- HfTi₄N₅ (I4/mmm): GGA-PBEsol lowest q = 0 optical phonon frequency ν_opt (minus sign if imaginary) 119.8 cm^-1
- PdHg₂ (C2/m): r²SCAN mean atomic volume 20.2 Å³ per atom
- Ba₆Ni₅O₁₅ (R32): GGA-PBEsol largest local magnetic moment (spin contribution) 1.510 Bohr magnetons
- AgSn₂Bi (P2₁/m): PET-OMat-S (machine-learned potential) lowest q = 0 optical phonon frequency ν_opt (minus sign if imaginary) 22.27 cm^-1
- δ-AuSn, -1% biaxial strain in the (0001) plane: LAK mean atomic volume 24.9 Å³ per atom [measured: unstrained AuSn (P63/mmc): volume 22.35 Å³/atom (diffraction)]
- Ta₂SiC (P6₃/mmc): DFT-LDA calculated E_gap 0.00 eV
- CdHgS₂ (R3m), +0.75% biaxial strain in the (10-10) plane: mBEEF strain energy 0.505 meV per atom, average in-plane normal stress (+ tensile, − compressive) 0.608 GPa
- CoNi₂In₃ (P4/mmm): r²SCAN (remark: doubtful: two programs disagree under PBEsol) ρ_calc 9.453 g/cm^3